DFT results

crystal, symmetry, system, functional, result, measured
Sn3Ge3Pb4, R3m, -, DFT-r2SCAN, density of electronic states g(E) within roughly 0.2 eV on either side of the Fermi level 0.153 states/eV per atom, -
hexagonal close-packed titanium, -, biaxially strained by +0.5% in the (101̄0) plane, DFT-r2SCAN, density of electronic states g(E) within roughly 0.2 eV on either side of the Fermi level 0.944 states/eV per atom; average Fermi velocity 3.075 10⁵ m/s; direction-averaged Drude plasma frequency 3.872 eV; ρ0λ averaged over transport directions 12.09 10⁻¹⁶ Ω m²; total energy per atom referenced to zero strain 0.582 meV per atom; direction-averaged in-plane stress σip (positive for tension) 0.998 GPa, unstrained Ti (P63/mmc): plasma energy = 2.52 eV (Drude fit by eye to infrared optical constants)